Computed values

PBE+U gives W2MnAlO8 (Pc, No. 7) an average volume per atom of 11.2 Å^3/atom. r²SCAN predicts that Nb2CIn MAX phase has a heat of formation of -0.55 eV atom⁻¹. LDA predicts that HfRuMoN3 (I4mm, No. 107) has a calculated electronic band gap of 0.00 eV. PBE predicts that InGa3Sb4 (R3m, No. 160) (on the lattice of InAl3Sb4) (remark: without LO-TO splitting) has a highest Γ-point phonon frequency of 201 cm^-1. PW91 gives epsilon-FeSi-type NiSi (+2.4% biaxial strain in the (001) plane, other dimensions held) a calculated electronic band gap of 0.00 eV. Experiment gives unstrained NiSi (Pnma) a band gap of 0 eV (a metal, no gap). CHGNet 0.3.0 (machine-learned potential) gives CsCl-type ZrCu (-0.75% biaxial strain in the (001) plane) a strain energy of 0.369 meV/atom and an average in-plane stress (tensile positive) of -0.419 GPa. r²SCAN gives In2GaAlP4 (Cm, No. 8) (-2% biaxial strain in the (001) plane) a strain energy of 8.094 meV/atom and an average in-plane stress (tensile positive) of -2.878 GPa. PBE predicts that Na2OsSe4 (P-62m) has a density of electronic states g(E) within roughly 0.4 eV on either side of the Fermi level of 0.728 states/eV per atom. r²SCAN gives Zn (Fmmm) (remark: doubtful) an average Fermi velocity of 15.83 10⁵ m/s. PBEsol predicts that ScAlN2 (P3m1) (at 5 GPa) has a lattice parameter a of 3.314 angstrom, a unit cell dimension c of 5.004 angstrom, a ρ of 3.488 g/cm3 and a mean nearest-neighbour distance of 1.924 angstrom. LDA (VWN) gives Fe2PtPd (Cmmm, No. 65) (at 2 GPa) a net magnetization of 1.58 μB/atom. r²SCAN predicts that HfTiW4 (F-43m) has a density of electronic states g(E) within roughly 0.2 eV on either side of the Fermi level of 0.375 states/eV per atom. PBE gives SnZrGe2Si2N8 (Pm, No. 6) (+3% biaxial strain in the (010) plane, other dimensions held) a calculated electronic band gap of 1.33 eV. HSEsol gives AlNbO4 (P-4m2, No. 115) a calculated electronic band gap of 3.54 eV. LDA gives In3GaSe3S (P3m1) (-1% biaxial strain in the (0001) plane) a hole conductivity effective mass (directional harmonic mean) of 0.136 mₑ. PET-OMAD-S+D3(BJ) (machine-learned potential) gives Ga7P4Sb3 (Cm) (Cm order with 57% unlike pairs) an average volume per atom of 22.5 Å^3/atom. LDA gives Cs2Se3 (Cmc21, No. 36) an average volume per atom of 33.2 Å^3/atom. Measurements on Cs2Se3 (Cmc21) find a volume of 37.86 Å³/atom (diffraction). PBE predicts that Zr12MnCoTe4 (P-62m, No. 189) (+3% biaxial strain in the (0001) plane) has a calculated electronic band gap of 0.00 eV. PET-OMat-S (machine-learned potential) gives Bi3Pb (Cm, No. 8) an average volume per atom of 35.6 Å^3/atom. r²SCAN predicts that HfTiN2 (P-6m2, No. 187) has a ρ of 9.993 g/cm3, a mean nearest-neighbour distance of 2.184 angstrom, a lattice parameter a of 3.045 angstrom and a unit cell dimension c of 5.262 angstrom. PBE gives rock-salt NaH (+2% biaxial strain in the (001) plane) a ρ of 1.369 g/cm3, a mean nearest-neighbour distance of 2.391 angstrom, a shortest bond length from Na to its first coordination sphere of 2.391 angstrom, a longest Na bond length in the first coordination shell of 2.467 angstrom and a strain perpendicular to the (001) plane of -1.148 %. In experiments on unstrained NaH (Fm-3m), the density is 1.36 g/cm³ (298 K). vdW-DF-cx predicts that CdI2-type PdTe2 (remark: doubtful: it includes the strain energy of another functional's geometry) has an energy relative to the pyrite phase of -18.57 meV/atom. PBEsol predicts that TaMoCN (P3m1, No. 156) has a density of electronic states g(E) within roughly 0.4 eV on either side of the Fermi level of 0.305 states/eV per atom. PBE predicts that CoAg (Pmma, No. 51) has an average volume per atom of 14.6 Å^3/atom.